Crystal	Space group	System	Theory	Remark	Result	measured
stannite copper cadmium tin sulfide	-	+1% uniaxial strain along [100]	r2SCANh	-	calculated band-gap energy 1.0 eV	unstrained Cu2CdSnS4 (tetragonal, I-42m): band gap 1.4 eV
cesium magnesium copper arsenide CsMg2Cu2As3	#47	-	r²SCAN	-	density of states N(E) averaged over approximately EF ± 0.2 eV 0.476 states/eV per atom	-
ordered ZnS0.625Se0.25Te0.125	#156	+1.5% biaxial strain in the (0001) plane	GGA-PBEsol	-	lowest photon energy hν with α ≥ 10 μm⁻¹ 2.929 eV; R(589 nm) 24.32 %; n at 589 nm 2.937; k (589 nm) 0.153; n at 193 nm 1.980; k (193 nm) 2.157	-
hafnium cobalt nickel silicide Hf3Co2NiSi3	#156	-	MACE-MPA-0 (machine-learned potential)	-	compression modulus 143 GPa	-
intermetallic CePd2Al3In5	#8	-3% biaxial strain in the (100) plane	r²SCAN	-	density of states N(E) averaged over approximately EF ± 0.4 eV 0.386 states/eV per atom; spin polarization near EF 27.86 %; maximum site-projected spin moment 0.974 μB	-
KMgAsO4	I-4	-	TM	-	effective mass of electrons 0.50 mₑ	-
C6H23N3NiO7Te	#2	-	PBEsol+SOC	-	maximum site-projected spin moment 1.508 μB; maximum absolute m_orb over all atomic sites 0.133 μB	-
palladium germanide Pd4Ge	#125	-	r²SCAN	-	formation enthalpy -0.3 eV per atom	-
CrCdO6I	#163	spins ferromagnetic	GGA-PBEsol	doubtful: differences from other cells or methods may come from unequal k-meshes, smearings or other settings	maximum site-projected spin moment 2.159 μB	-
cesium sodium manganese hydride CsNaMnH6	#216	-	LDA	-	calculated band-gap energy 2.0 eV	-
C11H7N	#4	-	N12-SX	-	calculated Eg^dir 3.571 eV	-
C5FeS5	#15	at 6 GPa	rev-vdW-DF2	-	effective mass of electrons 4.66 mₑ	-
intermetallic Fe2CoPt2Ni	#99	-	EAM (force field)	-	compression modulus 187 GPa	-
Hf3Mo4N7	C2/m	-	GGA-PBEsol	-	lowest optical phonon frequency at Γ (imaginary shown as negative) -26.30 1/cm	-
zinc manganese oxide Zn2MnO3	#164	-	HSE06	-	magnetization M 0.8 μB per atom	-
intermetallic CoCu4Al5	#12	-	HISS	-	calculated band-gap energy 0.0 eV	-
InNbO4 (indium niobate)	#2	-	r²SCAN	-	formation enthalpy -2.4 eV per atom	-
Mg3P2 (magnesium phosphide)	#12	-0.8% biaxial strain in the (001) plane	mBEEF	-	volume per atom 19 Å³/atom	unstrained Mg3P2 (Pn-3m): volume 20.75 Å³/atom (diffraction)
intermetallic Ag4Au5Zn	#10	-0.5% uniaxial strain along [100]	HSE03+SOC	-	density of states N(E) averaged over approximately EF ± 0.2 eV 0.259 states/eV per atom	-
tantalum germanide TaGe	#225	-	HSE06	-	density of states N(E) averaged over approximately EF ± 0.2 eV 0.497 states/eV per atom; average electron speed at the Fermi level 7.181 10⁵ m/s; VRH shear modulus G 75.23 GPa; Hill-averaged Young's modulus 196.5 GPa; elastic tensor component C11 407.6 GPa; elastic tensor component C12 49.03 GPa	-
intermetallic Sc3Hf2TaIr6	#65	-	MACE-MPA-0 (machine-learned potential)	-	volume per atom 17 Å³/atom	-
LaYO3 (lanthanum yttrium oxide)	#148	R-3 order with 56% unlike pairs	GGA-PBEsol	-	volume per atom 16 Å³/atom	-
Hf2O3 (hafnium sesquioxide)	#12	-	SevenNet-0 (machine-learned potential)	-	formation enthalpy -2.9 eV per atom	-
La2AsN	P4/mmm	-1.2% uniaxial strain along [110]	PBEsol+D3	-	strain energy 2.226 meV atom⁻¹; longitudinal stress in uniaxial tension (+) or compression (−) -2.594 GPa	-